DFT results

rock-salt LiCl, biaxially strained by -1% in the (001) plane / PET-MAD-S 1.6 (machine-learned potential) / volume: 16.6 Å³ per atom; vs measured: unstrained LiCl (Fm-3m): volume 17.00 Å³/atom (diffraction)
SnPb2SeTe2 (No. 164) / DFT (PBE) / volume: 32.7 Å³ per atom
Zn3CaO4 (No. 38) / DFT (PBEsol) (remark: doubtful: it relaxed to a cell whose proportions differ from the given one's by over 8%) / volume: 13.1 Å³ per atom
Ge3C (P-3m1) / DFT (PBEsol) / volume: 17.5 Å³ per atom
ordered Si0.5Ge0.5O2 (No. 65) / DFT (PBEsol) / volume: 8.6 Å³ per atom
corderoite (Hg3S2Cl2), at p = 4 GPa / PBE+D3(BJ) / volume: 22.3 Å³ per atom; vs measured: Hg3S2Cl2 (I213) at ambient pressure: volume 25.60 Å³/atom (diffraction)
Ga2PdPt (No. 123) / r2SCAN meta-GGA / volume: 14.8 Å³ per atom
Ga2Y (No. 191), +3% strain applied along the [0001] axis / DFT (PBEsol) / volume: 20.6 Å³ per atom; vs measured: unstrained Ga2Y (P6/mmm): volume 21.10 Å³/atom (diffraction)
SnGe3 (P3m1), -1.2% uniaxial strain along [0001] / PET-OMAD-S (machine-learned potential) / volume: 25.5 Å³ per atom
WSiC2 (P63mc), -1% biaxial strain in the (11-20) plane / DFT (PBEsol) / volume: 11.4 Å³ per atom
WC-type MoP / RPBE / volume: 14.8 Å³ per atom; vs measured: volume 14.35 Å³/atom (diffraction)
CuCdScO3 (P3m1), at 8 GPa / MACE-MPA-0 (machine-learned potential) / volume: 11.6 Å³ per atom
SnPb6SeTe6 (R3m) / PET-OMAD-S (machine-learned potential) / volume: 32.4 Å³ per atom
WMoS4 (P-6m2), +0.75% biaxial strain in the (0001) plane / GFN1-xTB (tight binding) (remark: doubtful: it relaxed to a cell whose proportions differ from the given one's by over 8%) / volume: 17.5 Å³ per atom
HgSnS2 (No. 160) / r2SCAN+rVV10 / volume: 25.9 Å³ per atom
ScGaAl2N4 (Pm), +1.5% uniaxial strain along [010] / PET-MAD-S 1.6 (machine-learned potential) / volume: 11.7 Å³ per atom